Within r²SCAN+D4, AgScC2O6 (R-3, no. 148) is found to have a density of 4.01 g/cm³ and an energy above competing phases of -64 meV/atom.
BiZr (Cmcm, no. 63) was studied in r²SCAN+rVV10, where its volume equals 25.0 Å³/atom. Experimentally, it has a volume of 24.80 Å³/atom (293 K, diffraction).
Within r²SCAN+rVV10, from the Fermi surface, Ni2SrLi2N2 (Cmmm, no. 65) is found to have a mean plasma frequency of 4.71 eV.
Within r2SCAN meta-GGA, GaFe6As (P-6m2, no. 187) is found to have a density of 8.04 g/cm³, an energy above competing phases of 64 meV/atom, a cohesive energy of 4.26 eV/atom and a states at Fermi level of 0.48 per eV per atom.
GaHgBa4 (P4/mmm, no. 123) was studied in r2SCAN meta-GGA, where its density equals 5.04 g/cm³, its energy above competing phases equals 5 meV/atom, its cohesive energy equals 2.29 eV/atom and its states at Fermi level equals 0.70 per eV per atom.
rocksalt germanium monosulfide was studied in HSE06 hybrid DFT, where its theoretical least direct gap equals 0.08 eV. As measured, GeS (Pnma) has a smallest direct gap of 1.6 eV (single crystal, room-temperature absorption).
Within HSE06 hybrid DFT, thorium nitride fluoride (R-3m, no. 166) is found to have a magnetic moment of 0.00 μB/atom.
Within r2SCAN meta-GGA, Zr3N (P63/mmc, no. 194) is found to have a density of 6.57 g/cm³, a cohesive energy of 6.43 eV/atom and a states at Fermi level of 0.87 per eV per atom.
Within HSE06 hybrid DFT, AgLuTe2 (P-4n2) is found to have a theoretical band gap of 0.94 eV.
Within optB86b-vdW, tantalum tetratelluride (P4/mcc, no. 124) is found to have a density of 7.79 g/cm³, an energy above competing phases of -8 meV/atom and a states at Fermi level of 0.33 per eV per atom.
TaCaN2 (Fd-3m, no. 227) (wavelength: 555, thickness: 200) was studied in PBEsol, for the best-conducting or the mean polarisation, where its energy of the lowest plasmon for the best-conducting or the mean polarisation equals 2.04 eV.
BN (Immm) was studied in r²SCAN+rVV10, where its formation energy equals -1.23 eV/atom. As measured, BN (hexagonal, P63/mmc) has a formation enthalpy of -254.4 kJ/mol (298 K).
Within HSE06 hybrid DFT, ZnSiP2S8 (P-42m, no. 111) is found to have a theoretical band gap of 2.46 eV.
Within r²SCAN+rVV10, FLiBe (Cmcm, no. 63) (remark: without LO-TO splitting) is found to have a highest zone-center phonon of 885 cm-1.
Within HSE06 hybrid DFT, AgPbSeBr (P3m1) is found to have a theoretical band gap of 1.64 eV.
Bi4O7 (P-1, no. 2) was studied in r²SCAN+rVV10, where its static dielectric constant equals 34.0.
CsCaHF2 (P4/mmm) was studied in HSE06 hybrid DFT, where its theoretical band gap equals 5.62 eV.
Be2Ni3Y (P6/mmm, no. 191) was studied in r²SCAN+rVV10, where its density equals 6.49 g/cm³, its energy above competing phases equals -21 meV/atom, its cohesive energy equals 4.92 eV/atom and its states at Fermi level equals 0.44 per eV per atom.
Within a learned potential, quasi-harmonic to first order, on a structure that the potential relaxed and DFT didn't, Os4SrAs12 (Im-3, no. 204) is found to have a thermal expansion along c at 300 K by a learned potential of 7.4 10⁻⁶/K.
In2Sr3Ge (Cmcm, no. 63) was studied in r²SCAN+rVV10, where its theoretical band gap equals 0.00 eV.
Sr2BaBr5Cl (Pm, no. 6) was studied in r2SCAN meta-GGA, where its theoretical band gap equals 4.42 eV.
Within r2SCAN meta-GGA, zinc tetracyanoplatinate (I-4m2, no. 119) is found to have a volume of 18.1 Å³/atom.
ZnGeClF3 (Pnma) was studied in r²SCAN+D4, where its magnetic moment equals 0.00 μB/atom.
Ba2BH4As (R3m, no. 160) was studied in r²SCAN+D3, where its formation energy equals -0.80 eV/atom.